DFT results

- MgYCu2 [Fm-3m, No. 225]: TM mean atomic volume 18 Å³/atom
- B4N3As [P3m1, No. 156], (0001)-plane biaxial strain: +2.4%, cell clamped out of plane: r²SCAN resistivity ρ at 300 K 76 micro-ohm cm
- Mg6SSe2Te3 [Pm, No. 6], (100)-plane biaxial strain: +2.4%, cell clamped out of plane: GGA-PBEsol (remark: without LO-TO splitting) ω_max(Γ) 305 1/cm
- magnesium germanium nitride (MgGeN2) [I-42d, No. 122], at 6 GPa: RS-DDH theoretical minimum vertical band gap 4.537 eV [observed: MgGeN2 (Pna21): band gap = 4.28 eV (film, optical transmittance)]
- ZrNbRu2 [P4/mmm, No. 123]: optB88-vdW density of states within about 0.2 eV of the Fermi energy 1.012 states/eV per atom, average Fermi velocity 3.041 10⁵ m/s
- KPN2 [Fd-3m, No. 227]: PET-MAD-S 1.6 (machine-learned potential) wavenumber of the lowest-lying optical phonon at the Brillouin zone centre (negative if imaginary) -192.3 1/cm
- ordered ZnS0.25Se0.5Te0.25 [Cmmm, No. 65]: r²SCAN mean atomic volume 19 Å³/atom
- Ga2Se5 [C2/m, No. 12]: r2SCAN+D3(BJ) CBM effective mass 0.23 m_e
- Sc2RuPt [P4/mmm, No. 123], under biaxial strain of +1% in the (100) plane: PET-OMAD-S (machine-learned potential) E_strain 2.495 meV atom⁻¹, direction-averaged in-plane stress σip (positive for tension) 2.395 GPa
- Cs2SrPbBi2 [P-4m2, No. 115]: r²SCAN mean atomic volume 48 Å³/atom
- Al5N4P [Imm2]: optB86b-vdW (remark: doubtful: it includes the strain energy of another functional's geometry) formation energy per atom -1.2 eV per atom
- CdZn2STeSe [C2, No. 5]: GGA-PBEsol (remark: doubtful) static dielectric constant ε0 11